Calculated properties

Compound	Space group	Case	Theory	Remark	E_form [eV per atom]	measured
CsCl-type YCu	-	-	MACE-MPA-0 (machine-learned potential)	-	-0.24	formation enthalpy -39 kJ/mol, or -0.2 eV/atom
IrNiGaBi	Pmn2_1, No. 31	-	WC	doubtful: it includes the strain energy of another functional's geometry	-0.08	-
AgPAsI	Pmm2, No. 25	-	PBE+D3(BJ)	doubtful: it includes the strain energy of another functional's geometry	0.21	-
alpha-cristobalite-like CO2	-	-	LDA	doubtful: it includes the strain energy of another functional's geometry	-1.24	-
BiInSe3	R3m, No. 160	-	MACE-MPA-0+D3(BJ) (machine-learned potential)	-	-0.50	-
SrCaTiSnO6	Pmmm, No. 47	-	vdW-DF-C09	-	-2.94	-
Bi4S3Te3	C2/m	sheet, 1 layer	LDA	doubtful: it includes the strain energy of another functional's geometry	-0.27	-
SnGeSi	Imm2, No. 44	-	MACE-MPA-0 (machine-learned potential)	-	0.09	-
MgIn6HfO12	C2	-	LDA	doubtful: it includes the strain energy of another functional's geometry	-2.05	-
Janus PtSSe	-	-	SevenNet-l3i5 (machine-learned potential)	doubtful: it includes the strain energy of another functional's geometry	-0.32	-
InScAl2O6	P21/c	-	r2SCAN	doubtful: it includes the strain energy of another functional's geometry	-2.91	-
Hf6Co3NiSi6	Cm, No. 8	-	optB88-vdW	doubtful: it includes the strain energy of another functional's geometry	-0.78	-
Lu2LaYB16	Pm, No. 6	-	SCAN	doubtful: it includes the strain energy of another functional's geometry	-0.59	-
HfTi2ZrO8	P422, No. 89	-	SevenNet-l3i5 (machine-learned potential)	-	-3.20	-
HfZrPbSiO8	I-4m2, No. 119	-	MACE-MPA-0+D3(BJ) (machine-learned potential)	-	-2.71	-
Si5Ge2Sn3	R3m, No. 160	-	PBEsol	-	0.12	-
K2NaScF6	P4/mmm	-	PET-MAD-S 1.6 (machine-learned potential)	-	-3.55	-
Hf2VSe6	C2/m, No. 12	two-dimensional structure, 1L	LDA	doubtful: it includes the strain energy of another functional's geometry	-1.00	-
Mg4CaZnCl12	-	sheet	MACE-MPA-0 (machine-learned potential)	-	-1.93	-
Mg3Ru2	P4_132, No. 213	-	PBEsol	doubtful: it includes the strain energy of another functional's geometry	-0.08	-
PdNb2S6	C2/m, No. 12	two-dimensional structure, 1L	PET-OMAD-S (machine-learned potential)	doubtful: it includes the strain energy of another functional's geometry	-0.88	-
BN	F-43m, No. 216	-	RPBE	doubtful: it includes the strain energy of another functional's geometry	-1.00	formation enthalpy -266.9 kJ/mol, or -1.383 eV/atom (powder, 298.15 K, fluorine bomb calorimetry)
Hf2TiSi3C6	Cm	-	PBE	-	-0.08	-
TaNb5O15	P1	-	PBE	doubtful: it includes the strain energy of another functional's geometry	-2.60	-